r²SCAN+rVV10 predicts that lithium thallium thorium telluride (LiTlThTe3) (Cmcm, orthorhombic) has a shortest Li–Te distance of 2.74 Å, a shortest Th–Te distance of 3.13 Å and a shortest Tl–Te distance of 3.46 Å.
r²SCAN+rVV10 predicts that PrAsTe (Pnma) has an average volume per atom of 28 Å3/atom. In the lab, it shows a volume of 26.90 Å³/atom (153 K, diffraction).
r2SCAN predicts that La2WC3 (Cmce) has an E_above_hull of 0.0 meV/atom, an atomisation energy per atom of 6.73 eV per atom, a ρ of 7.53 g/cc and a formation energy with SOC of -0.280 eV per atom.
r2SCAN gives layered perovskite Sr2Nb2O7 (Cmc21, orthorhombic) a ⟨V_Bader⟩(Sr) of 16.5 Å³, a ⟨V_Bader⟩(Nb) of 9.2 Å³ and a ⟨V_Bader⟩(O) of 14.5 Å³.
r²SCAN+rVV10 predicts that Tl3HoI6 (C2) has a m_e* (DOS) of 0.59 m0, an effective DOS N_c (T = 300 K) of 1.1e+19 cm⁻³, a CB1–CB2 separation of 0.47 eV, a hole eff. mass of 0.67 m0, a density of states effective mass of holes of 0.69 m0 and a valence-band effective DOS at 300 K of 1.4e+19 cm⁻³.
r2SCAN predicts that the V-Ni compound V3Ni7 (C2/m, monoclinic) has a plasma energy of 2.30 eV, a Fermi-surface rms average of v_F of 1.90 ×10⁵ m/s, a ρ_0 × λ of 20.4 ×10⁻¹⁶ Ω m², a minimum plasma frequency of 1.47 eV, an ω_p,max of 2.77 eV and a resistivity–mean free path product along the best axis of 15.7 ×10⁻¹⁶ Ω m².
r²SCAN+rVV10 predicts that Bi1 Si2 Te3 Y6 (C2/m, monoclinic) has an elastic constant C11 of 140 GPa, an elastic constant C12 of 22.8 GPa, an elastic constant C13 of 28.4 GPa, an elastic constant C22 of 121 GPa, an elastic constant C23 of 55.2 GPa and an elastic constant C33 of 113 GPa.
r2SCAN predicts that the Ca-Ta-Rh compound CaTaRh2 (P4/mmm, tetragonal) has a volume-normalized absorption cross section of a small nanosphere in water (400–700 nm) of 14 μm²/μm³ and a volume-normalized absorption cross section of a small nanosphere in water (700–1350 nm) of 6.2 μm²/μm³.
r2SCAN gives V3Ga (Fm-3m) a m_e* (DOS) of 1.9 m0, an effective DOS N_c (T = 300 K) of 6.4e+19 cm⁻³, an energy separation to the next conduction band of the same spin of 0.84 eV, a hole eff. mass of 0.56 m0, a density of states effective mass of holes of 3.3 m0 and a valence-band effective DOS at 300 K of 1.5e+20 cm⁻³.
r²SCAN+rVV10 gives Ca2 Ga1 Ge1 P1 (P21/m, monoclinic) a Bader partial charge averaged over Ca sites of 1.43 e, a Bader partial charge averaged over Ga sites of 0.07 e, a Bader partial charge averaged over Ge sites of -1.27 e and a Bader partial charge averaged over P sites of -1.66 e.
r²SCAN+rVV10 predicts that dysprosium scandium antimonide (DyScSb) (P4/nmm, tetragonal) has a worst-axis resistivity scaling figure of merit ρ_0 × λ of 60.2 ×10⁻¹⁶ Ω m² and a spin polarization of the current of 1 %.
r2SCAN predicts that MgHfB4 (P6/mmm) has an electric field gradient V_zz at Mg of 0.13 ×10²¹ V/m², a (V_xx − V_yy)/V_zz at the Mg site of 0.00, a Mg quadrupolar coupling constant C_Q (absolute value) of 0.608 MHz, a highest pure quadrupole resonance frequency of magnesium of 0.182 MHz, an electric field gradient V_zz at Hf of 13.6 ×10²¹ V/m² and a (V_xx − V_yy)/V_zz at the Hf site of 0.00.
r²SCAN+rVV10 predicts that the Rb-Na-Au-Bi compound Rb3NaAu2Bi2 (Pm, monoclinic) has a m_e* (DOS) of 0.32 m0, an effective DOS N_c (T = 300 K) of 4.6e+18 cm⁻³, a CB1–CB2 separation of 0.59 eV, a hole eff. mass of 1.6 m0, a density of states effective mass of holes of 5.7 m0 and a valence-band effective DOS at 300 K of 3.4e+20 cm⁻³.
r²SCAN+rVV10 shifted to the HSE06 gap gives δ-CsPbI3 (Pnma, orthorhombic) a n_a(589 nm) of 2.30, a refractive index at 589 nm for light polarized along b of 2.37 and a refractive index along the c axis at 589 nm of 2.32. In the lab, CsPbI3 (phase not stated) shows a refractive index of 2.46 (at 435 nm).
r2SCAN gives magnesium iridium tin silicide (Mg2Ir5SnSi2) (P4/mbm, tetragonal) a R(450 nm) of 48 %, a R(550 nm) of 57 %, a R(633 nm) of 58 % and a R(650 nm) of 59 %.
r²SCAN+U+rVV10 gives Fr2VI5 (Fmm2) a hole effective mass along b of 0.89 m0, a m_h* (∥ c) of 2.4 m0 and an a-axis hole effective mass of 39 m0.
r2SCAN predicts that the Ba-Au-Sn compound Ba3Au2Sn7 (Cmmm, orthorhombic) has a plasma energy of 3.20 eV, a Fermi-surface rms average of v_F of 5.48 ×10⁵ m/s, a ρ_0 × λ of 29.0 ×10⁻¹⁶ Ω m², a minimum plasma frequency of 2.06 eV, an ω_p,max of 3.67 eV and a resistivity–mean free path product along the best axis of 23.2 ×10⁻¹⁶ Ω m².
r2SCAN gives rutile-type RuO2 an ε_1 at 633 nm of -0.76 and an optical dielectric constant (imaginary part, 633 nm) of 10.
r2SCAN gives lithium zinc rhenium nitride (LiZn2ReN4) (Pmn21, orthorhombic) a CBM effective mass of 1.40 m0.
r²SCAN+rVV10 gives C6H6BrN5 (P21, monoclinic) a shortest H–N distance of 1.05 Å, a shortest C–H distance of 1.08 Å, a closest N–N contact distance of 1.30 Å, a shortest C–N distance of 1.33 Å, a closest C–C contact distance of 1.37 Å and a shortest H–Br distance of 2.15 Å.
r2SCAN predicts that V2Ni5Ir2 (P-1) has a shortest Ni–Ir distance of 2.48 Å, a shortest V–Ni distance of 2.48 Å and a closest Ni–Ni contact distance of 2.49 Å.
r2SCAN gives the Dy-Pd-In compound Dy2Pd2In (P4/mbm, tetragonal) an average volume per atom of 22 Å3/atom.
r2SCAN gives yttrium hafnium arsenide (YHfAs2) (R-3m, rhombohedral) (remark: metallic, and in good metals electrons carry most of the heat) a bulk modulus divided by modulus of rigidity of 1.57, a longitudinal wave speed c_L of 4.98 km s⁻¹, a transverse sound velocity of 2.92 km s⁻¹, a Debye sound velocity v_D of 3.24 km s⁻¹, a Debye temperature (Θ_D) of 345 K and a minimum lattice thermal conductivity of 0.77 W/m·K.
r²SCAN with spin–orbit coupling gives copper vanadium selenide (CuV4Se8) (F-43m, cubic) a magnetization due to electron spin of 0.26 T.